[HSE06 hybrid DFT] Al3La2Zn5 (P-4m2), external pressure of 4.5 GPa: cell volume per atom = 19.2 Å3/atom
[DFT-LDA] LiCl (Pm-3m): cell volume per atom = 16.0 Å3/atom; vs experimental value: LiCl (Fm-3m): volume = 17.00 Å³/atom (diffraction)
[PET-OMat-S (machine-learned potential)] Ag3CuSr4Zn2 (Cm), +1% biaxial strain parallel to (001): cell volume per atom = 28.0 Å3/atom
[r2SCAN meta-GGA] Bi2Hf6Sn (P-62m): cell volume per atom = 22.8 Å3/atom
[PET-OMAD-S (machine-learned potential)] In5LiS4Se4 (P-42m): cell volume per atom = 26.0 Å3/atom
[rev-vdW-DF2] PtSSe (P3m1), +3% biaxial strain parallel to (0001): cell volume per atom = 19.5 Å3/atom
[mBEEF] Li3NiO2 (P42/mnm): cell volume per atom = 10.5 Å3/atom
[rev-vdW-DF2] ordered MoS0.5Se1.5 (P-1): cell volume per atom = 20.4 Å3/atom
[DFT (PBEsol)] C6Si3Ti2V (P3m1): cell volume per atom = 11.3 Å3/atom
[PET-OMAD-S (machine-learned potential)] ordered Cs0.5Rb0.5CdSb0.5As0.5 (Amm2): cell volume per atom = 32.0 Å3/atom
[r2SCAN meta-GGA] AlBiHfPt2Zr (I-4): cell volume per atom = 21.2 Å3/atom
[DFT (PBEsol)] GeSi5V3 (I4mm): cell volume per atom = 12.8 Å3/atom
[r²SCAN+D3(BJ)] C4H6N6O3 (C2/c): cell volume per atom = 9.4 Å3/atom; vs experimental value: volume = 9.76 Å³/atom (100 K, diffraction)
[r2SCAN meta-GGA] Hf2Pt3Si4 (P-3m1): cell volume per atom = 18.0 Å3/atom
[r2SCAN meta-GGA] Al3Co4Si (P4/mmm), external pressure of 5 GPa: cell volume per atom = 10.8 Å3/atom
[r2SCAN meta-GGA] Ga2MgTe4 (I422), external pressure of 4 GPa: cell volume per atom = 27.1 Å3/atom
[r2SCAN meta-GGA] Au2CaS4Si (I222): cell volume per atom = 23.4 Å3/atom
[r2SCAN meta-GGA] ordered RbMg0.5Cd0.5F3 (Fm-3m), +1% biaxial strain parallel to (001): cell volume per atom = 15.3 Å3/atom
[r²SCAN+rVV10] Ca3HgO (Pm-3m): cell volume per atom = 22.1 Å3/atom
[AM05] AlTe (Fm-3m): cell volume per atom = 24.2 Å3/atom
[DFT (PBEsol)] Al3Ga3N5P (Pmm2), under uniaxial strain of -1.5% in the [010] direction: cell volume per atom = 12.1 Å3/atom
[r2SCAN meta-GGA] NiP3Si2 (Cm), Imm2 configuration: cell volume per atom = 17.1 Å3/atom
[r2SCAN meta-GGA] CoGe2Pb3Sc3 (P-62m): cell volume per atom = 21.3 Å3/atom
[PET-OMat-S (machine-learned potential)] NiPu2 (P-62m) (remark: not the ground state): cell volume per atom = 21.3 Å3/atom